DFT results

Calculations on Ti3Pr2O8Br2 (Pbcn, no. 60) with HSE (remark: 4f levels left out) yield a theoretical Eg^dir of 4.06 eV and a theoretical Eg (with SOC) of 3.95 eV. With r²SCAN, we obtain for Zn17W18TcN36 (Cm) a volume per atom of 9.9 Å³/atom. Calculations on ScBiO4 (Cmmm, no. 65) with r²SCAN+rVV10 yield a volume per atom of 12.8 Å³/atom. With HSE, we obtain for 1T-zirconium(IV) selenide (P-3m1, no. 164) a theoretical Eg^dir of 1.86 eV. When it is measured, the smallest direct gap is 1.61 eV. With r²SCAN, we obtain for the (210) surface of Zr2Be2In (P4/mbm) a surface energy γ of 2.06 J/m^2. Calculations on monoclinic thulium(III) carbodiimide with r²SCAN+rVV10 yield a ΔEf of -1.01 eV/atom. With r²SCAN, we obtain for ZrSi2 (P6422) a volume per atom of 16.6 Å³/atom. Experimentally, ZrSi2 (Cmcm) has a volume of 16.79 Å³/atom (diffraction). Calculations on Pt8Ba8Te9O47 (P1, no. 1) (spin-paired calculation) with r²SCANh yield a volume per atom of 15.6 Å³/atom. With the study of doping limits (r²SCAN+rVV10, against HSE06's band edges), we obtain for SnCu2Tl2Te4 (Fmm2, no. 42) an n-type Fermi-level pinning position below the conduction band edge of 0.18 eV and a Fermi-level limit for hole doping, measured upward from the top of the valence band of 0.30 eV. With r²SCAN+rVV10, we obtain for the (130) surface plane of PbTl2Sb (Pbcm, no. 57) a surface energy γ of 0.44 J/m^2. Calculations on the (110) surface of SrAl3Si (I4mm) with r²SCAN yield a surface energy γ of 0.78 J/m^2. With B3LYP, we obtain for GaSi28C3 (I-43m, no. 217) a theoretical VBM–CBM gap of 0.00 eV. With GGA-PBEsol, we obtain for ScYO2 (R-3m, no. 166) an E_surf for the lowest-energy termination of the most easily formed face of 0.87 J/m^2 and a work function of the most stable termination of the lowest-energy surface of 2.51 eV. Calculations on BiCe2N (P4/nmm, no. 129) with r²SCAN+rVV10 yield a theoretical density of 8.09 g/cm³, an energy above the convex hull of competing phases of -3 meV/atom, an atomization energy per atom of 5.46 eV/atom and a DOS at EF of 0.61 per eV per atom. With RPBE, we obtain for the (0001) surface plane of Ir2Ac4Cl (R-3m, no. 166) (remark: on (0001), next to Ac and Ir) an Ea(N2(g) dissociative adsorption, RPBE) of 2.02 eV, an E_ads(dissociated N2, adjacent fragments, RPBE) of 0.61 eV and a RPBE energy of the N2 dissociation transition state relative to the gas-phase molecule and clean surface of 2.022 eV. With RPBE, we obtain for the (001) surface of Cu2CdGeTe4 (I-42m) (remark: relaxed again to a volume 9% larger than its try's) a RPBE adsorption energy of O of 1.425 eV, a ΔE_ads(OOH) at the RPBE level of 4.35 eV and an O adsorption energy minus OOH adsorption energy (RPBE) of -2.92 eV.